First-principles data

formula & space group & system & functional & remark & result & observed \\
\hline
HfSn$_{2}$STe$_{4}$Se & - & 2D sheet & GGA-PBEsol & - & mean nearest-neighbour distance 2.730 Å; thickness between the outermost atoms 3.984 Å; cell parameter a 3.784 Å; b lattice parameter 20.92 Å; mean bond length at the Se site for 3-fold coordination 2.713 Å; mean bond length at the Te site for 3-fold coordination 2.925 Å & - \\
Cd$_{2}$InGa$_{3}$O$_{8}$ & #166 & - & GGA-PBEsol & - & crystallographic density D$_{x}$ 6.655 g cm⁻³; mean nearest-neighbour distance 2.046 Å; cell parameter a 6.133 Å; lattice parameter c 15.55 Å; mean bond length at the Cd site for 4-fold coordination 2.161 Å & - \\
CSi$_{2}$ & #156 & (11$\bar{2}$0) slab, 4.8 Å slab & GGA-PBEsol & - & surface energy per unit area 1.65 J m-2 & - \\
CrTiHfN$_{3}$ & #44 & (010) slab, 4.3 Å slab & optB88-vdW & doubtful: it includes the strain energy of another functional's geometry & surface energy per unit area 1.51 J m-2 & - \\
delafossite CuGaO$_{2}$ & #166 & neutral point defect V$_{Ga}$, 28-atom host supercell, chemical potentials taken from the elemental phases & r²SCAN & - & ΔE$_{f}$ 6.28 eV & - \\
Al3BP4 & P-43m & - & GGA-PBEsol & - & average volume per atom 18.0 Å^3/atom & - \\
RuGe2 & - & (111) film, about 14 Å thick, with Ir for the outermost Ge & DFT-LDA & - & E$_{vac}$ − E$_{F}$ 5.88 eV & - \\
zinc-blende GaP & F-43m & (110) surface, 11.5 Å film & r²SCAN & - & mean nearest-neighbour distance 2.337 Å; geometric slab thickness excluding atomic radii 10.04 Å; min. internuclear distance 2.315 Å & - \\
MgAg$_{2}$ & #71 & (001) slab, 13.3 Å slab & GGA-PBE & - & DOS near E$_{F}$ (about ±0.2 eV) 0.291 states/eV per atom & - \\
lautite (CuAsS) & - & (010) slab, 7.5 Å slab & DFT-LDA & doubtful: it includes the strain energy of another functional's geometry & surface energy per unit area 0.70 J m-2 & - \\
B1 PbSe & - & - & GGA-PBE & - & computed band gap 0.44 eV & band gap 0.27 eV (powder, diffuse reflectance) \\
InGaAlP$_{3}$ & #8 & (010) slab, 4.0 Å slab & PET-MAD-S 1.6 (machine-learned potential) & - & surface energy per unit area 0.69 J m-2 & - \\
Mo & Im-3m & (110) surface, 11.1 Å film & r²SCAN & - & DOS near E$_{F}$ (about ±0.2 eV) 0.736 states/eV per atom & - \\
Ge3Si3N8 & Pm & - & r²SCAN & - & computed maximum bandgap in the neighbourhood of the Fermi energy 3.617 eV; computed HOMO-LUMO energy gap ΔE$_{HL}$ 3.617 eV & - \\
BeZnO$_{2}$ & #122 & (110) slab, 4.5 Å slab & GGA-PBEsol & - & computed band gap 2.82 eV & - \\
Fe$_{3}$Co$_{2}$Ni & #65 & (100) slab, 5.7 Å slab & GGA-PBEsol & - & mean nearest-neighbour distance 2.406 Å; geometric slab thickness excluding atomic radii 3.908 Å; min. internuclear distance 2.377 Å & - \\
AlB2-type ZrB2 & P6/mmm & Hf substituting for Zr, 1 in 8 & r²SCAN & - & cell parameter a 3.163 Å; lattice parameter c 3.543 Å; average distance from the dopant site to its 12 nearest neighbors 2.535 Å; per-atom volume change ΔV/V$_{0}$ -0.528 % & - \\
WCr$_{2}$Si$_{6}$ & #21 & (001) slab, 6.4 Å slab & GGA-PBEsol & doubtful & mean nearest-neighbour distance 2.460 Å; geometric slab thickness excluding atomic radii 4.479 Å; min. internuclear distance 2.350 Å & - \\
Mn$_{2}$SiGe & #4 & - & GGA-PBEsol & - & formation enthalpy -0.35 eV/atom & - \\
Mg$_{2}$SiO$_{4}$ & #164 & - & GGA-PBEsol & - & cell parameter a 5.950 Å; lattice parameter c 4.793 Å & - \\
RuCuAl2 & Cmme & (110) surface, 6.5 Å film & GGA-PBE & - & E$_{vac}$ − E$_{F}$ 4.66 eV & - \\
AlB$_{2}$N$_{3}$ & #119 & (100) slab, 8.1 Å slab & r²SCAN & - & electron affinity χ 3.76 eV & - \\
BaHgO2 & R-3m & (11-20) surface, 6.3 Å film & HSE06@PBE & - & IP 5.15 eV & - \\
CdBrI & #156 & - & PBE+D3(BJ) & - & formation enthalpy -0.95 eV/atom & - \\
wurtzite CdS & - & - & r²SCAN & - & cell parameter a 4.168 Å; lattice parameter c 6.773 Å & a = 4.135, c = 6.749 Å (wurtzite, 298 K) \\
TiTaNb$_{2}$C$_{4}$ & #99 & (110) slab, 11.1 Å slab & GGA-PBEsol & - & surface energy per unit area 1.78 J m-2 & - \\
In$_{3}$GaAl$_{2}$P$_{6}$ & #156 & neutral point defect V$_{P}$ (site 3 of 6), calculated in a cell of 36 atoms & PBEsol+D3(BJ) & - & computed HOMO-LUMO energy gap ΔE$_{HL}$ 0.000 eV & - \\
L12 Fe$_{3}$Ni & - & (111) slab, 6.0 Å slab & DFT-LDA & doubtful: it includes the strain energy of another functional's geometry & surface energy per unit area 2.99 J m-2 & - \\
CaZn2Sb2 & P-3m1 & (11-20) surface, 4.4 Å film & GGA-PBEsol & - & mean nearest-neighbour distance 2.718 Å; geometric slab thickness excluding atomic radii 2.778 Å; min. internuclear distance 2.621 Å & - \\
rock-salt CdO & - & - & RPBE & - & computed band gap 0.00 eV & optical gap 2.3 eV (direct) \\
HfZrGe$_{2}$O$_{8}$ & #5 & neutral point defect V$_{O}$ (site 2 of 2), calculated in a cell of 24 atoms & r²SCAN & - & largest displacement of a host atom 0.340 Å & - \\
Na$_{5}$LiC$_{6}$ & #44 & (010) slab, 6.1 Å slab & r²SCAN & - & surface energy per unit area 0.46 J m-2 & - \\